{"compound": "orthorhombic GeS", "system": "atomically thin sheet, number of layers: 3", "method": "DFT-LDA", "electron affinity χ [eV]": 3.72, "lab value": "GeS (Pnma): electron affinity 4.11 eV (photoemission ionisation energy minus band gap)"}
{"compound": "cubic GeTe", "space_group": "Fm-3m", "system": "(100) surface, 6.0 Å film", "method": "PBEsol+SOC", "remark": "doubtful: the cells may differ in a second way, such as a distortion that only some of them made, so their differences needn't come from the stated change", "electron affinity χ [eV]": 3.49, "lab value": "GeTe (R3m): electron affinity 4.2 eV (2e+20 carriers per cm³, from Al-Al2O3-GeTe junction, tunnelling)"}
{"compound": "GaAlNAs", "space_group": "R3m", "system": "substitutional tellurium impurity at the arsenic site (Te_As), sublattice concentration 1/7", "method": "GGA-PBE", "unit-cell edge length a [angstrom]": 3.673, "lattice constant c [angstrom]": 18.12, "⟨d_NN⟩ (dopant site, 4-fold coordination) [angstrom]": 2.596, "relative change in volume per atom [%]": 2.954}
{"compound": "CdZn4S4Se", "space_group": "R3m", "system": "(11-20) surface, 5.9 Å film", "method": "GGA-PBEsol", "IP [eV]": 6.07}
{"compound": "3R-GaSe", "system": "+2% biaxial strain in the (0001) plane", "method": "HSE06@PBE", "calculated largest energy gap near the Fermi level [eV]": 0.943, "calculated occupied-unoccupied gap [eV]": 0.943, "lab value": "unstrained GaSe (R3m): band gap 2.0 eV"}
{"compound": "WCu(110) surface", "space_group": "P4/mmm", "system": "film 3.7 angstroms in thickness", "method": "GGA-PBEsol", "calculated bandgap energy [eV]": 0.00}
{"compound": "C14 Laves phase TiFe2(10-10) surface", "space_group": "P6_3/mmc", "system": "film 11.9 angstroms in thickness", "method": "DFT-LDA", "WF [eV]": 4.35}
{"compound": "ordered Al0.75In0.25N", "space_group": "Pmmm", "method": "GW (G₀W₀@PBE)", "calculated bandgap energy [eV]": 3.70}
{"compound": "chalcopyrite CuAlTe2(110) surface", "system": "film 10.8 angstroms in thickness", "method": "HSE", "calculated lowest direct bandgap [eV]": 2.067, "lab value": "bulk CuAlTe2 (I-42d): band gap 2.06 eV (approximate)"}
{"compound": "RhCo", "space_group": "Pmmn", "method": "SevenNet-0 (machine-learned potential)", "compression modulus [GPa]": 178}
{"compound": "NaBiS2(010) surface", "space_group": "Fdd2", "system": "film 8.7 angstroms in thickness", "method": "r²SCAN", "calculated lowest direct bandgap [eV]": 1.139, "lab value": "NaBiS2 (alloy, Fm-3m): band gap 1.4 eV (nanostructure, optical absorption)"}
{"compound": "Li3Cl2I", "space_group": "I4/mmm", "method": "PBEsol+D3(BJ)", "compression modulus [GPa]": 32}
{"compound": "MgZnCd2F8", "space_group": "Immm", "method": "GGA-PBE", "remark": "doubtful: it includes the strain energy of another functional's geometry", "ΔH_mix relative to MgCdF4 (Cmmm) and ZnCdF4 (Cmmm) [meV atom⁻¹]": 0.743}
{"compound": "MgNiH2", "space_group": "P4/mmm", "system": "substitutional cadmium impurity at the magnesium site (Cd_Mg), at a (001) biaxial strain of +1% (ordered structure's axes), site fraction 1/8", "method": "GGA-PBEsol", "DOS within ~0.4 eV of E_F [states/eV per atom]": 0.177}
{"compound": "TiMo(010) surface", "space_group": "Cmmm", "system": "film 9.3 angstroms in thickness", "method": "DFT-LDA", "surface energy γ [J m-2]": 2.49}
{"compound": "NbW2MoSi8", "space_group": "Cmmm", "method": "GGA-PBEsol", "remark": "without LO-TO splitting", "ω_max(Γ) [1/cm]": 423}
{"compound": "ordered NiP0.5As0.5(11-20) surface", "space_group": "P-6m2", "system": "film 3.5 angstroms in thickness", "method": "GGA-PBE", "WF [eV]": 4.79}
{"compound": "MgV2O6", "space_group": "C2/m", "system": "neutral Mg-on-V antisite, 27-atom cell", "method": "GGA-PBE", "largest local magnetic moment (spin contribution) [μ_B]": 0.967}
{"compound": "LiRuGa2(110) surface", "space_group": "Fm-3m", "system": "film 4.3 angstroms in thickness", "method": "r²SCAN", "calculated bandgap energy [eV]": 0.00}
{"compound": "ordered Mg0.5Cd0.5Te(11-20) surface", "space_group": "R3m", "system": "film 13.9 angstroms in thickness", "method": "GGA-PBE", "mean NN distance [angstrom]": 2.797, "height difference between the highest and lowest nuclei in the film [angstrom]": 12.12, "minimum atomic pair distance r_min [angstrom]": 2.757}
{"compound": "In2AlBO6", "space_group": "R32", "method": "revTPSS", "cell volume per atom [Å³ per atom]": 11.5}
{"compound": "ordered GaAs0.5Sb0.5", "space_group": "R3m", "method": "GGA-PBEsol", "remark": "doubtful", "DOS within ~0.2 eV of E_F [states/eV per atom]": 0.029}
{"compound": "BiSbSe2Te", "system": "sheet", "method": "HSE06+D3(BJ)", "remark": "doubtful", "electron affinity χ [eV]": 4.29}
{"compound": "PdPtSn8(100) surface", "space_group": "C222", "system": "film 9.6 angstroms in thickness", "method": "GGA-PBEsol", "WF [eV]": 4.32}